According to r2SCAN, TaMo<sub>3</sub> (P4/mmm) (in the WMo<sub>3</sub> lattice) has a phonon resistivity ρ<sub>ph</sub> perpendicular to c at T = 300 K of 4.164 μΩ·cm, a phonon-induced electrical resistivity in the c direction at 300 K of 4.082 μΩ·cm, an electron-phonon coupling constant λ of 0.248 and an average distance an electron travels between collisions at 300 K of 19.94 nm.
According to r2SCAN, γ-titanium monoaluminide has a phonon resistivity ρ<sub>ph</sub> perpendicular to c at T = 300 K of 14.51 μΩ·cm, a phonon-induced electrical resistivity in the c direction at 300 K of 26.38 μΩ·cm, an electron-phonon coupling constant λ of 0.383 and an average distance an electron travels between collisions at 300 K of 6.117 nm. In experiments on TiAl (phase not stated), the resistivity is 48.5 μΩ cm (fused sample).
According to PBEsol, Hf<sub>2</sub>Ge (I4/mcm) (ε<sub>biax</sub> = +1.5% in the (001) plane, all other strains zero) has a phonon resistivity ρ<sub>ph</sub> perpendicular to c at T = 300 K of 41.10 μΩ·cm, a phonon-induced electrical resistivity in the c direction at 300 K of 15.44 μΩ·cm, an electron-phonon coupling constant λ of 0.309 and an average distance an electron travels between collisions at 300 K of 8.402 nm. Experiment gives unstrained Hf2Ge (I4/mcm) a resistivity of 40 μΩ cm (polycrystal, 293 K, four-probe).
According to PBEsol, γ-CuTi-type TiAg (biaxial ε<sub>∥</sub> = -1.5%, (001) plane) has a phonon resistivity ρ<sub>ph</sub> perpendicular to c at T = 300 K of 12.82 μΩ·cm, a phonon-induced electrical resistivity in the c direction at 300 K of 25.00 μΩ·cm, an electron-phonon coupling constant λ of 0.278 and an average distance an electron travels between collisions at 300 K of 13.77 nm.
According to r2SCAN, TaZrC<sub>2</sub> (P-4m2) has a phonon resistivity ρ<sub>ph</sub> perpendicular to c at T = 300 K of 17.47 μΩ·cm, a phonon-induced electrical resistivity in the c direction at 300 K of 18.59 μΩ·cm, an electron-phonon coupling constant λ of 0.390 and an average distance an electron travels between collisions at 300 K of 8.646 nm.
At the PBEsol level, OsO2 (P42/mnm) shows a phonon resistivity ρ<sub>ph</sub> perpendicular to c at T = 300 K of 29.13 μΩ·cm, a phonon-induced electrical resistivity in the c direction at 300 K of 33.76 μΩ·cm, an electron-phonon coupling constant λ of 0.525 and an average distance an electron travels between collisions at 300 K of 6.648 nm. As measured, it has a resistivity of 60 μΩ cm (single crystal, 300 K, approximate value) and a resistivity of 30.7 μΩ cm (295 K).
According to PBEsol, beryllium (P6<sub>3</sub>/mmc) (+2.4% [0001] uniaxial strain) (remark: doubtful) has a phonon resistivity ρ<sub>ph</sub> perpendicular to c at T = 300 K of 3.486 μΩ·cm and an electron-phonon coupling constant λ of 0.161. Measurements on unstrained Be (P63/mmc) find a resistivity of 3.21 μΩ cm (in the basal plane, 293 K, critical evaluation of published data) and an electron–phonon coupling constant of 0.24 (recommended thermodynamic lambda).
At the PBEsol level, MAX-phase niobium gallium carbide shows a phonon resistivity ρ<sub>ph</sub> perpendicular to c at T = 300 K of 16.80 μΩ·cm, a phonon-induced electrical resistivity in the c direction at 300 K of 42.25 μΩ·cm, an electron-phonon coupling constant λ of 0.385 and an average distance an electron travels between collisions at 300 K of 6.779 nm.
At the PBEsol level, NiAs-type SnCu (P63/mmc) (+2% uniaxial strain along [0001], other dimensions held) shows a phonon resistivity ρ<sub>ph</sub> perpendicular to c at T = 300 K of 5.376 μΩ·cm, a phonon-induced electrical resistivity in the c direction at 300 K of 7.205 μΩ·cm, an electron-phonon coupling constant λ of 0.339 and an average distance an electron travels between collisions at 300 K of 15.89 nm.
According to PBEsol, TiMoN (I4<sub>1</sub>md) has a phonon resistivity ρ<sub>ph</sub> perpendicular to c at T = 300 K of 79.76 μΩ·cm, a phonon-induced electrical resistivity in the c direction at 300 K of 170.3 μΩ·cm, an electron-phonon coupling constant λ of 0.968, an average distance an electron travels between collisions at 300 K of 1.563 nm and a lowest zone-center optical phonon frequency (negative if imaginary) of 114.0 cm^-1.
According to r2SCAN, Zr<sub>2</sub>AlN (P6<sub>3</sub>/mmc) has a phonon resistivity ρ<sub>ph</sub> perpendicular to c at T = 300 K of 22.65 μΩ·cm, a phonon-induced electrical resistivity in the c direction at 300 K of 30.46 μΩ·cm, an electron-phonon coupling constant λ of 0.392 and an average distance an electron travels between collisions at 300 K of 6.985 nm.
According to PBEsol, Nb<sub>2</sub>CAs MAX phase has a phonon resistivity ρ<sub>ph</sub> perpendicular to c at T = 300 K of 18.95 μΩ·cm, a phonon-induced electrical resistivity in the c direction at 300 K of 14.28 μΩ·cm, an electron-phonon coupling constant λ of 0.422 and an average distance an electron travels between collisions at 300 K of 7.616 nm. Experiment gives it a resistivity of 130 μΩ cm (211 MAX phase, 300 K).
At the r2SCAN level, TaW<sub>2</sub> (P-3m1) shows a phonon resistivity ρ<sub>ph</sub> perpendicular to c at T = 300 K of 4.324 μΩ·cm, a phonon-induced electrical resistivity in the c direction at 300 K of 4.362 μΩ·cm, an electron-phonon coupling constant λ of 0.191 and an average distance an electron travels between collisions at 300 K of 22.32 nm.
At the PBEsol level, TiNbC<sub>2</sub> (P4/nmm) (SL with (m, n) = (2, 2)) shows a phonon resistivity ρ<sub>ph</sub> perpendicular to c at T = 300 K of 17.64 μΩ·cm, a phonon-induced electrical resistivity in the c direction at 300 K of 26.04 μΩ·cm, an electron-phonon coupling constant λ of 0.513 and an average distance an electron travels between collisions at 300 K of 6.201 nm.
At the r2SCAN level, ZrTiC (R3m) shows a phonon resistivity ρ<sub>ph</sub> perpendicular to c at T = 300 K of 24.12 μΩ·cm, a phonon-induced electrical resistivity in the c direction at 300 K of 48.75 μΩ·cm, an electron-phonon coupling constant λ of 0.391 and an average distance an electron travels between collisions at 300 K of 5.349 nm.
According to PBEsol, Hf<sub>2</sub>CN (R-3m) has a phonon resistivity ρ<sub>ph</sub> perpendicular to c at T = 300 K of 10.03 μΩ·cm, a phonon-induced electrical resistivity in the c direction at 300 K of 10.41 μΩ·cm, an electron-phonon coupling constant λ of 0.422 and an average distance an electron travels between collisions at 300 K of 10.44 nm.
According to PBEsol, TiW<sub>2</sub>N<sub>3</sub> (P-6m2) has a phonon resistivity ρ<sub>ph</sub> perpendicular to c at T = 300 K of 29.14 μΩ·cm, a phonon-induced electrical resistivity in the c direction at 300 K of 45.32 μΩ·cm, an electron-phonon coupling constant λ of 0.599 and an average distance an electron travels between collisions at 300 K of 4.174 nm.
At the r2SCAN level, RuIr (P4/mmm) shows a phonon resistivity ρ<sub>ph</sub> perpendicular to c at T = 300 K of 6.515 μΩ·cm, a phonon-induced electrical resistivity in the c direction at 300 K of 6.493 μΩ·cm, an electron-phonon coupling constant λ of 0.540 and an average distance an electron travels between collisions at 300 K of 6.686 nm.
At the r2SCAN level, WHfC2 (P-6m2) shows a phonon resistivity ρ<sub>ph</sub> perpendicular to c at T = 300 K of 55.20 μΩ·cm, a phonon-induced electrical resistivity in the c direction at 300 K of 140.2 μΩ·cm, an electron-phonon coupling constant λ of 1.072 and an average distance an electron travels between collisions at 300 K of 1.881 nm.
At the PBEsol level, alpha-zirconium (biaxial ε<sub>∥</sub> = +2%, (0001) plane) (remark: doubtful) shows a phonon resistivity ρ<sub>ph</sub> perpendicular to c at T = 300 K of 56.15 μΩ·cm. Measurements on unstrained Zr (α, hcp, P63/mmc) find a resistivity of 42.1 μΩ cm (293 K).
At the r2SCAN level, Nb<sub>2</sub>Si (P-3m1) shows a phonon resistivity ρ<sub>ph</sub> perpendicular to c at T = 300 K of 14.91 μΩ·cm, a phonon-induced electrical resistivity in the c direction at 300 K of 23.45 μΩ·cm, an electron-phonon coupling constant λ of 0.442 and an average distance an electron travels between collisions at 300 K of 7.999 nm.
According to PBEsol, rock-salt titanium(IV) carbide (Fm-3m) (-1.5% strain along [111], no Poisson relaxation) has a phonon resistivity ρ<sub>ph</sub> perpendicular to c at T = 300 K of 11.68 μΩ·cm, a phonon-induced electrical resistivity in the c direction at 300 K of 10.66 μΩ·cm, an electron-phonon coupling constant λ of 0.184 and an average distance an electron travels between collisions at 300 K of 24.11 nm. Measurements on unstrained TiC (Fm-3m) find a resistivity of 70 μΩ cm (ceramic, 293 K).
According to PBEsol, NaAlGa (P4/nmm) (in the NaAlSi lattice) (remark: doubtful) has a phonon resistivity ρ<sub>ph</sub> perpendicular to c at T = 300 K of 18.98 μΩ·cm, an electron-phonon coupling constant λ of 0.828 and an average distance an electron travels between collisions at 300 K of 7.146 nm.
At the PBEsol level, RuAl<sub>2</sub> (P4/mmm) shows a phonon resistivity ρ<sub>ph</sub> perpendicular to c at T = 300 K of 6.385 μΩ·cm, a phonon-induced electrical resistivity in the c direction at 300 K of 12.72 μΩ·cm, an electron-phonon coupling constant λ of 0.298 and an average distance an electron travels between collisions at 300 K of 14.25 nm.
At the r2SCAN level, Li (Im-3m) (-1.5% biaxial strain in the (111) plane) shows a phonon resistivity ρ<sub>ph</sub> perpendicular to c at T = 300 K of 9.886 μΩ·cm, a phonon-induced electrical resistivity in the c direction at 300 K of 10.63 μΩ·cm, an electron-phonon coupling constant λ of 0.454 and an average distance an electron travels between collisions at 300 K of 12.69 nm. As measured, unstrained Li (Im-3m) has a resistivity of 9.32 μΩ cm (298 K). As measured, unstrained Li (bcc, Im-3m) has a resistivity of 8.5 μΩ cm. As measured, unstrained Li (phase not stated) has an electron–phonon coupling constant of 0.45 (point-contact (transport-like) lambda, free-electron model, point-contact spectroscopy).
At the PBEsol level, ZrWC (P3m1) (remark: doubtful) shows a phonon resistivity ρ<sub>ph</sub> perpendicular to c at T = 300 K of 138.3 μΩ·cm, a phonon-induced electrical resistivity in the c direction at 300 K of 157.4 μΩ·cm, an electron-phonon coupling constant λ of 0.472 and an average distance an electron travels between collisions at 300 K of 2.432 nm.
At the PBEsol level, Ti2AlC MAX phase (P63/mmc) (+3% biaxial strain in the (0001) plane) shows a phonon resistivity ρ<sub>ph</sub> perpendicular to c at T = 300 K of 9.640 μΩ·cm, a phonon-induced electrical resistivity in the c direction at 300 K of 37.43 μΩ·cm, an electron-phonon coupling constant λ of 0.162 and an average distance an electron travels between collisions at 300 K of 14.46 nm. In experiments on unstrained Ti2AlC (211 MAX phase, P63/mmc), the resistivity is 36 μΩ cm (300 K). In experiments on unstrained Ti2AlC (P63/mmc), the resistivity is 22.6 μΩ cm (298 K, electrical conductivity).
According to PBEsol, metallic silver (Fm-3m) (ε<sub>biax</sub> = +1.5% in the (001) plane, all other strains zero) has a phonon resistivity ρ<sub>ph</sub> perpendicular to c at T = 300 K of 1.853 μΩ·cm, a phonon-induced electrical resistivity in the c direction at 300 K of 1.849 μΩ·cm, an electron-phonon coupling constant λ of 0.136 and an average distance an electron travels between collisions at 300 K of 47.35 nm. In experiments on unstrained Ag (Fm-3m), the resistivity is 1.59 μΩ cm (DC) and the electron–phonon coupling constant is 0.1 (empirical, from tunnelling, Tc and specific heat). In experiments on unstrained Ag (cubic, Fm-3m), the resistivity is 1.59 μΩ cm (293 K).
At the PBEsol level, Cu (Fm-3m) (-2.4% biaxial strain in the (001) plane, other dimensions held) shows a phonon resistivity ρ<sub>ph</sub> perpendicular to c at T = 300 K of 1.470 μΩ·cm, a phonon-induced electrical resistivity in the c direction at 300 K of 1.465 μΩ·cm, an electron-phonon coupling constant λ of 0.108 and an average distance an electron travels between collisions at 300 K of 44.58 nm. When unstrained Cu (Fm-3m) is measured, the resistivity is 1.72 μΩ cm (OFHC copper) and the electron–phonon coupling constant is 0.08 (femtosecond pump-probe reflectivity). When unstrained Cu (fcc, Fm-3m) is measured, the resistivity is 1.7 μΩ cm (293 K).
At the PBEsol level, hexagonal close-packed yttrium (remark: doubtful) shows a phonon resistivity ρ<sub>ph</sub> perpendicular to c at T = 300 K of 69.81 μΩ·cm. When it is measured, the resistivity is 72 μΩ cm (hexagonal, in the basal plane).
At the PBEsol level, Pd<sub>2</sub>CuAu (P3m1) (in the Pd<sub>2</sub>CuIn lattice) shows a phonon resistivity ρ<sub>ph</sub> perpendicular to c at T = 300 K of 11.34 μΩ·cm, a phonon-induced electrical resistivity in the c direction at 300 K of 14.73 μΩ·cm, an electron-phonon coupling constant λ of 0.219 and an average distance an electron travels between collisions at 300 K of 11.28 nm.
According to PBEsol, NbAl (I41/amd) has a phonon resistivity ρ<sub>ph</sub> perpendicular to c at T = 300 K of 35.11 μΩ·cm, a phonon-induced electrical resistivity in the c direction at 300 K of 14.67 μΩ·cm, an electron-phonon coupling constant λ of 0.379 and an average distance an electron travels between collisions at 300 K of 5.882 nm.